{"formula": "tetragonal Nd4NiAs", "sg": "P4/mcc", "xc": "PBE", "atomic volume [Å³/atom]": 27.5}
{"formula": "orthorhombic BeCd2O3", "sg": "Imm2", "xc": "MACE-MPA-0 (machine-learned potential)", "compression modulus [GPa]": 119}
{"formula": "cubic perovskite SrNbO3", "sg": "Pm-3m", "xc": "PBE", "electronic DOS in a window of about ±0.2 eV centered on the Fermi energy [states/eV per atom]": 0.232}
{"formula": "orthorhombic ordered PbS0.25Se0.75", "sg": "Pmm2", "xc": "vdW-DF-C09", "remark": "doubtful", "conduction-band effective mass [m_e]": 0.13}
{"formula": "CdSnO2", "sg": "P4/nmm", "xc": "HSE06@PBE", "computed E_gap [eV]": 1.50}
{"formula": "trigonal NaSbTe2", "sg": "P3m1", "xc": "r²SCAN", "formation energy from the elements [eV/atom]": -0.41}
{"formula": "rhombohedral Sc3GaO6", "sg": "R3", "case": "at 10 GPa", "xc": "LDA", "computed E_gap [eV]": 4.23}
{"formula": "InGaSb2N4", "sg": "R3m", "xc": "PBE", "computed E_gap [eV]": 0.00}
{"formula": "MnFeCoNi5", "sg": "Pmm2", "xc": "PBE", "magnetic moment [μB per atom]": 1.30}
{"formula": "monoclinic NiPt3Ge2Si2", "sg": "Pm", "xc": "PBE", "ρ_calc [g/cm³]": 11.41, "mean nearest-neighbour (NN) spacing [angstrom]": 2.425, "a-axis length [angstrom]": 5.636, "length of lattice vector b [angstrom]": 3.613, "c-axis lattice parameter [angstrom]": 6.040, "interaxial angle β in the conventional cell [degrees]": 90.16}
{"formula": "Pb3SnTi2O9", "sg": "P4mm", "xc": "PBEsol", "conduction-band effective mass [m_e]": 0.77}
{"formula": "orthorhombic Ba3ZrRuSnO9", "sg": "Amm2", "xc": "PBEsol", "computed E_gap [eV]": 0.00}
{"formula": "tetragonal LiBiZr2O6", "sg": "P4/mmm", "xc": "mBJ", "remark": "doubtful", "hole effective mass m_h* harmonically averaged over directions [m_e]": 1.984}
{"formula": "orthorhombic SnWO5", "sg": "Pmn2_1", "case": "-1% biaxial strain in the (001) plane", "xc": "vdW-DF2", "conduction-band effective mass [m_e]": 0.63}
{"formula": "tetragonal ScNbO4", "sg": "P-4m2", "xc": "LDA", "remark": "without LO-TO splitting", "ω_max(Γ) [cm^-1]": 676}
{"formula": "trigonal ScInAlN3", "sg": "P3m1", "xc": "LDA", "mean clamped-ion dielectric constant": 8.263, "static refractive index n(0) averaged over directions": 2.874, "n_e − n_o": -0.009}
{"formula": "Ti4AlN3 MAX phase", "case": "+1.6% biaxial strain in the (0001) plane", "xc": "PBEsol", "atomic volume [Å³/atom]": 11.3, "lab value": "unstrained Ti4AlN3 (P63/mmc): volume 11.33 Å³/atom (diffraction)"}
{"formula": "tetragonal ordered Ba0.5Ca0.5NbO3", "sg": "P4mm", "xc": "vdW-DF-cx", "atomic volume [Å³/atom]": 13.3}
{"formula": "trigonal HfTaNb2N4", "sg": "P3m1", "xc": "rev-vdW-DF2", "electronic DOS in a window of about ±0.2 eV centered on the Fermi energy [states/eV per atom]": 0.266}
{"formula": "rhombohedral ordered Sc0.5In0.5N", "sg": "R-3m", "xc": "PBE", "conduction-band effective mass [m_e]": 0.70}
{"formula": "tetragonal Ga2AsBi", "sg": "P-4m2", "xc": "PBE", "a-axis length [angstrom]": 4.304, "c-axis lattice parameter [angstrom]": 6.138, "ρ_calc [g/cm³]": 6.183, "mean nearest-neighbour (NN) spacing [angstrom]": 2.602, "shortest bond length from Bi to its first coordination sphere [angstrom]": 2.734, "first-shell Bi bond distance (max.) [angstrom]": 2.734}
{"formula": "CdHgSTe", "sg": "Pmm2", "case": "+1% biaxial strain in the (001) plane", "xc": "PBE", "atomic volume [Å³/atom]": 31.5}
{"formula": "trigonal Cr5Te8", "sg": "P-3m1", "case": "at 2 GPa", "xc": "LDA", "magnetic moment [μB per atom]": 1.05, "lab value": "CrTe1.6 (alloy, C2/m) at ambient pressure: saturation moment per atom 0.9231 μB (saturation magnetization)"}
{"formula": "rutile NiF2", "xc": "PBE+U", "max. atomic spin moment m_s [μ_B]": 1.768, "lab value": "ordered moment 2 μB (tetragonal, for Ni, 23 K)"}